compound	symmetry	measured	functional	remark	formation energy from the elements [eV per atom]
Sr2AgMg	Amm2	-	PET-OMAD-S (machine-learned potential)	-	-0.13
VMoN2	Amm2	-	r²SCAN+D3(BJ)+SOC	-	-0.97
CuHfO3	R3c	-	rev-vdW-DF2	doubtful: it includes the strain energy of another functional's geometry	-2.42
MgHfAu4Zn2	P4/mmm	-	DFT (LDA)	-	-0.44
AgIn	Amm2	-	PBEsol+D3(BJ)	doubtful: it includes the strain energy of another functional's geometry	0.07
Cs2MgTiTe4	I-42m	-	TPSS	-	-0.92
Mg4BrClI6	Cm	-	r²SCAN+D3(BJ)-ATM	-	-1.59
Cu3SbS4	P-43m	Cu3SbS4 (I-42m): formation enthalpy = -248 kJ/mol (powder, 298 K, EMF)	DFT-r2SCAN	-	-0.33
Sn3SSe3Te2	P3m1	-	r²SCAN+D3(BJ)	-	-0.32
BaRhSbO6	P312	-	DFT-r2SCAN	-	-1.67
PtAl4	R-3m	-	DFT-HSE06	doubtful: it includes the strain energy of another functional's geometry	-0.38
ScCu5	P6/mmm	-	mBEEF	-	-0.18